Simulation summary

Crystal	Space group	System	measured	Theory	Remark	Result
magnesium thiogallate	P-42m	-	MgGa2S4 (C2/c): volume 20.81 Å³/atom (diffraction)	PBEsol+D3(BJ)-ATM	-	mean atomic volume 20.9 Å^3/atom
Y2Rh4GaB3C2	Amm2	-	-	PET-MAD-S 1.6 (machine-learned potential)	-	highest Γ-point phonon frequency of the simulation cell 1229 cm-1
magnesium metatitanate	R32	-	MgTiO3 (R-3): band gap 3.7 eV (298 K)	HSE06	-	calculated lowest direct bandgap 3.705 eV
C2H3CuClN	P21/m	on the lattice of C2H3AuClN	-	r2SCAN+D3(BJ)	-	mean NN distance 1.323 Å; mean first-shell distance at the Cu site 1.797 Å
BaZnAl3	I-4m2	-	-	PBEsol	-	mean atomic volume 22.4 Å^3/atom
Hf2 Ir1 Ta1	P4/mmm	-	-	HSE06	-	calculated energy gap 0.00 eV
Ag2 Al2 Mg1	C2/m	+1.2% biaxial strain in the (001) plane	-	LDA	-	mean atomic volume 16.7 Å^3/atom
AlVO4	F-43m	at 6 GPa	-	GW (G0W0 from PBE)	-	calculated energy gap 6.71 eV
Mo1 S3 Se1 W1	P3m1	+3.6% uniaxial strain along [0001]	-	PET-MAD-S 1.6+D3(BJ) (machine-learned potential)	-	lowest optical-branch frequency at the BZ center (negative for an imaginary mode) 17.71 cm-1
Bi1 Cs1 F6 K1 Rb1	R3	-	-	r2SCAN+D3(BJ)-ATM	-	mean electronic dielectric constant ε∞ 2.242; long-wavelength index of refraction (isotropic average) 1.497; double refraction (ne − no) -0.015
BiSbTe3	P2/m	at 0.5 GPa	-	PET-OMAD-S+D3(BJ) (machine-learned potential)	-	mean atomic volume 30.3 Å^3/atom
Ga1 Hf1 Ti1 Zn1	I-4m2	-	-	PET-MAD-S 1.6 (machine-learned potential)	-	Voigt–Reuss–Hill shear modulus 60.36 GPa; E_VRH 153.1 GPa; second-order elastic constant C11 173.7 GPa; second-order elastic constant C12 72.62 GPa; second-order elastic constant C13 83.15 GPa; second-order elastic constant C33 165.7 GPa
antiperovskite Ca3SnO	-	-	-	LAK	-	formation enthalpy -1.71 eV atom⁻¹
Al2 Ga2 N3 Sb1	P3m1	at 5 GPa	-	PET-OMat-S (machine-learned potential)	-	mean atomic volume 14.2 Å^3/atom
As1 Rh1 Ti1	F-43m	-	As1 Rh1 Ti1 (Pnma): volume 14.88 Å³/atom (diffraction)	PBEsol	-	mean atomic volume 16.5 Å^3/atom
Ge2 N2 O1	Cmc21	-1% uniaxial strain along [010]	-	PET-MAD-S 1.6 (machine-learned potential)	-	total energy per atom referenced to zero strain 0.597 meV atom⁻¹; uniaxial stress (tension positive) -1.382 GPa
CsNaMg2P2	P4mm	-	-	PBEsol	doubtful	mean electronic dielectric constant ε∞ 6.700; long-wavelength index of refraction (isotropic average) 2.588
NaAlSnTe4	I-4	-	-	AM05	-	calculated energy gap 1.25 eV
Cu1 La3 Se7 Sn1	P63	-1.2% biaxial strain in the (0001) plane	-	PBEsol	-	calculated energy gap 1.11 eV
Ba1 La2 O6 Sn1	R3	-1.5% uniaxial strain along [0001]	-	HSE06	-	calculated energy gap 4.78 eV
In1 P1 Ti2	P63/mmc	-	-	HSE06	-	mean atomic volume 17.8 Å^3/atom
Co2 Fe1 Ni1 Zr8	P422	-	-	r2SCAN	-	average DOS within approximately ±0.4 eV of the Fermi level 1.050 states/eV per atom; highest Γ-point phonon frequency of the simulation cell 246.4 cm-1; E_mix (ref. Zr4FeCo and Zr4NiCo, both I422) 5.120 meV atom⁻¹
Sn2CGe	P3m1	-	-	HSEsol+SOC	-	average DOS within approximately ±0.4 eV of the Fermi level 0.122 states/eV per atom
B2 Co2 La1	I4/mmm	at 6 GPa	-	PBEsol	-	c-axis resistivity–mean free path product 9.693 10⁻¹⁶ Ω m²